{"compound": "LaIr2", "space_group": "Fd-3m, cubic", "expt.": "volume = 18.92 Å³/atom (diffraction)", "method": "DFT (PBEsol)", "volume [Å³ per atom]": 18.6}
{"compound": "rock-salt rubidium fluoride", "space_group": "Fm-3m, cubic", "expt.": "volume = 22.43 Å³/atom (diffraction)", "method": "DFT (PBE)", "volume [Å³ per atom]": 23.7}